First-principles data

[hybrid DFT (HSE06)] Ga2AlAsTe3 [P1]: calculated band gap = 1.64 eV
[DFT (r2SCAN)] Th3B2N3 [Cmmm]: atomic volume = 14.5 Å^3/atom
[r2SCAN+rVV10] Ag2InGaTe2Se2 [C2]: ionisation energy of a hydrogen-like donor = 7.7 meV, aB* of a hydrogen-like donor = 80.1 Å, static dielectric constant for point-charge screening = 11.7
[hybrid DFT (HSE06)] AgZn2InPo4 [I-4], spin polarisation off: atomic volume = 34.6 Å^3/atom
[r2SCAN+rVV10] Cu2MgSn3S8 [R-3m]: magnetization M = 0.00 μ_B/atom
[DFT (r2SCAN)] HfCu2Zn [Fm-3m]: magnetization M = 0.00 μ_B/atom
[r2SCAN+rVV10] Ca2In(112) surface [Pnma]: vacuum work function = 3.11 eV
[the Wannier-Mott model (on r2SCAN's masses and permittivity)] InAl2N3 [Cmc21] (remark: by the Wannier-Mott model): calculated Eb of the optical-gap exciton = 0.10 eV
[r2SCAN+rVV10] Te3SeO8 [P-1]: atomic volume = 14.6 Å^3/atom; vs lab value: volume = 14.64 Å³/atom (diffraction)
[r2SCAN+rVV10] Ca3Al2P4 [C2/c]: atomic volume = 22.0 Å^3/atom
[r2SCAN+rVV10] In2GeTe(110) surface [I-42d]: ionisation energy = 4.82 eV
[DFT (PBEsol)] Mn16Rh15AgSi16 [Cm]: modulus of rigidity = 73 GPa, Young's modulus of elasticity = 191 GPa
[DFT (PBEsol)] FeCoSi2 [P21]: mean surface energy of the equilibrium morphology = 2.484 J/m², ECS flatness = 1.01, elongation ratio of the Wulff shape = 1.01, degree of sphericity of the equilibrium crystal habit = 0.96, 5 nm particle formation energy = -0.461 eV/atom
[DFT (PBEsol)] HgCd3Se4 [P-4m2]: formation energy = -0.48 eV/atom
[r2SCAN+U] Sr23ZnNi24O72 [Cm], spin polarisation off: calculated band gap = 1.63 eV
[DFT (r2SCAN)] TiTaC [Pnma]: K0 = 223 GPa
[r2SCAN+rVV10] LiInS2 [R-3m], neutral S vacancy, S-rich growth conditions: defect formation energy = 3.02 eV
[r2SCAN+rVV10] HgInAlS4 [I-4]: atomic volume = 24.2 Å^3/atom
[DFT (r2SCAN)] Mg2Ge2As3P(100) surface [C2]: surface energy σ = 0.82 J/m²
[r2SCAN+rVV10] InSbTe3 [R3m]: density = 6.40 g/cc, decomposition energy (negative if stable) = 15 meV atom⁻¹, cohesive energy of the solid = 2.85 eV/atom
[DFT (r2SCAN)] MnP-type CoAs: density = 8.42 g/cc, cohesive energy of the solid = 3.99 eV/atom, DOS at the Fermi level = 0.353 per eV per atom; vs lab value: density = 8.22 g/cm³ (300 K)
[GW (G₀W₀@r2SCAN)] scheelite-type ScVO4, start: r²SCAN: calculated band gap = 4.11 eV; vs lab value: ScVO4 (I41/amd): optical gap = 3.49 eV (77 K, lowest band of the luminescence excitation spectrum)
[r2SCAN+U] Sr7YCu8O16 [I4/mmm]: atomic volume = 13.0 Å^3/atom
[DFT (r2SCAN)] Na2Au3Ga5 [Cmc21]: formation energy = -0.30 eV/atom